half-Heusler NbIrGe by HSE -> calculated bandgap 1.3 eV
Mg5 O15 Sb4 (P1, no. 1) by HSE -> calculated bandgap 2.8 eV
Al1 Cu1 Hg1 Te4 Zn1 (I-4, no. 82) by DD-r2SCANH with spin-orbit coupling -> calculated bandgap 1.4 eV
F7 N1 Ta2 (C2/m, no. 12) by HSE -> calculated bandgap 3.9 eV
As1 Ca1 La1 Te1 (P42/mmc, no. 131) by HSE -> calculated bandgap 0.8 eV
Be7 Cu16 Pb1 Si7 Sn1 Te32 (P-42m, no. 111) by HSEsol -> calculated bandgap 0.8 eV
Ba3 Ga1 N3 (C2/m, no. 12) by HSE -> calculated bandgap 1.9 eV
In1 S1 (R3m, no. 160) by r2SCAN+rVV10 -> calculated bandgap 1.2 eV [experiment: In1 S1 (Pnnm): band gap = 1.9 eV (single crystal, 300 K, optical measurements)]
F4 In1 O2 V1 (P2/c, no. 13) by HSE -> calculated bandgap 3.3 eV
Au4 Sn4 Zr3 (P-43m, no. 215) by r²SCAN -> calculated bandgap 0.5 eV
MgIn7V7O28(SO4) (P1) by r2SCANh -> calculated bandgap 4.6 eV
Al7 Na2 P9 Zn2 (Imm2, no. 44) by HSE -> calculated bandgap 1.7 eV
Zn2In2N3 (P-3m1) by HSE -> calculated bandgap 0.0 eV
Al1 P1 S1 Zn1 (R3m, no. 160) by HSE06+D3 -> calculated bandgap 3.0 eV
K1 Nb1 Se2 (R3m, no. 160) by HSE -> calculated bandgap 1.2 eV
Ag2 Ba1 Ge1 S4 (I-42m, no. 121) by DD-r2SCANH with spin-orbit coupling -> calculated bandgap 2.1 eV [experiment: band gap = 2.12 eV (tetragonal)]
Cu1 Gd1 Hg30 S24 Se8 (Cm, no. 8) by HSE -> calculated bandgap 0.4 eV
Sc4ZrNb3Al6 (P6mm) by r²SCAN -> calculated bandgap 0.0 eV
Ba2CaO2I2 (I4/mmm) by DD-RSH-CAM with spin-orbit coupling -> calculated bandgap 5.6 eV
orthorhombic WO2 by r²SCAN -> calculated bandgap 0.8 eV
Cs2(SH)(SeH) (P42/m) by HSE -> calculated bandgap 4.3 eV
Ga1 O4 Sm1 Sr1 (Pna21, no. 33) by HSE (remark: 4f levels left out) -> calculated bandgap 5.4 eV
In4 N13 P3 Si3 (P-43n, no. 218) by HSE -> calculated bandgap 3.1 eV
HgCdBe3Se5 (P21) by DD-r2SCANH with spin-orbit coupling -> calculated bandgap 2.9 eV